vdW-DF predicts that a two-dimensional crystal of Mg₂GeSe₆S (remark: doubtful) has a VBM depth below vacuum of 6.16 eV. DFT (r2SCAN) gives rubidium hexaiodoplatinate in Fm3̄m ((001) plane strained biaxially by -1.5%) an elastic strain energy of 1.099 meV per atom and a mean in-plane stress (negative in compression) of -0.294 GPa. SCAN gives MoCr₂O₉ in P3̄m1 (remark: doubtful: it includes the strain energy of another functional's geometry) a formation energy of -1.52 eV per atom. GFN1-xTB (tight binding) gives willemite-II silicon nitride (under 8 GPa) (remark: without LO-TO splitting) a top zone-centre optical mode of 797 cm-1. Measurements on Si3N4 (beta, P63/m) at ambient pressure find a highest zone-centre phonon of 1045 cm⁻¹ (ceramic, 300 K, micro-Raman). DFT (PBEsol) gives VNb₄ZrN₆ in P3m1 (under 8 GPa) a density of states N(E) averaged over approximately EF ± 0.4 eV of 0.512 states/eV per atom. DFT (PBE) gives cubic indium nitride ((111) biaxial strain, ε∥ = +3%, ε⊥ = 0) (remark: without LO-TO splitting) a top zone-centre optical mode of 407 cm-1. In the lab, InN (F-43m) shows a highest zone-centre phonon of 457 cm⁻¹ (film, Raman scattering). DFT (LDA) predicts that InAl₂Y₃N₆ in P31m has a mh* (harmonic average over directions) of 2.140 m_e. SevenNet-l3i5 (machine-learned potential) gives Nb2S5 in C2/m a formation energy of -0.65 eV per atom. SevenNet-l3i5 (machine-learned potential) predicts that rhombohedral aluminum carbide ((112̄0) plane strained biaxially by +3.6%) has an elastic strain energy of 30.63 meV per atom and a mean in-plane stress (negative in compression) of 11.34 GPa. WC predicts that In₂PN in P4̄m2 (remark: without LO-TO splitting) has a top zone-centre optical mode of 426 cm-1. DFT (PBEsol) gives InSc₂YAs₄ in I4/mmm a formation energy of -1.00 eV per atom. DFT (PBEsol) gives ordered In₀.₇₅Ga₀.₂₅Se in Cmmm a Debye temperature ΘD from the average sound velocity of 195.8 K. MACE-MPA-0+D3(BJ) (machine-learned potential) predicts that a two-dimensional crystal of molybdenum diselenide (strained +1% along both in-plane axes) (remark: without LO-TO splitting) has a top zone-centre optical mode of 336 cm-1. PET-MAD-S 1.6 (machine-learned potential) gives Nb₃Zr₂N₅ in R3̄m a shear modulus (VRH average) of 94.81 GPa, a polycrystalline Young's modulus (Hill) of 250.4 GPa, an elastic modulus C11 of 354.0 GPa, an elastic modulus C12 of 145.2 GPa, an elastic modulus C13 of 195.9 GPa and an elastic modulus C33 of 310.3 GPa. GLLB-SC predicts that CdSeO3 in Pnma (+3.38% shear strain between [010] and [100]) has a calculated bandgap of 5.27 eV. DFT (LDA) predicts that GaTi₂ in P6₃/mmc (-1% [112̄0] uniaxial strain) has a density of states N(E) averaged over approximately EF ± 0.2 eV of 1.199 states/eV per atom. PET-OMat-S (machine-learned potential) predicts that ordered PdGe₀.₅Si₀.₅ in P2₁/m ((001) plane strained biaxially by -1.2%) has an elastic strain energy of 2.324 meV per atom and a mean in-plane stress (negative in compression) of -1.987 GPa. DFT (LDA) gives Fe₃SSe₂ in P6̄m2 (remark: doubtful: it includes the strain energy of another functional's geometry) a formation energy of -0.15 eV per atom. r²SCAN+D3(BJ) predicts that AlCdS₂Cl in P2/m (under 3 GPa) has a mh* (harmonic average over directions) of 0.876 m_e. DFT (PBEsol) predicts that cubic strontium titanate in Pm3̄m (+2.4% [111] uniaxial strain) has an elastic strain energy of 5.744 meV per atom and a uniaxial stress (tension positive) of 6.561 GPa. PET-OMat-S (machine-learned potential) predicts that CuNiCo in P3m1 ((101̄0) plane strained biaxially by +0.75%) has an elastic strain energy of 1.154 meV per atom and a mean in-plane stress (negative in compression) of 2.184 GPa. MACE-MPA-0 (machine-learned potential) predicts that Zr₃NbO₈ in Pmmm has a wavenumber of the lowest-lying optical phonon at the Brillouin zone centre (negative if imaginary) of -200.4 cm-1. DFT (PBEsol) gives Pb4HgSe5 in I4/mmm a formation energy of -0.43 eV per atom. SevenNet-0+D3(BJ) (machine-learned potential) predicts that magnesium silicon nitride in R3̄m has an energy per atom referenced to the Pna21 structure of 202.5 meV per atom.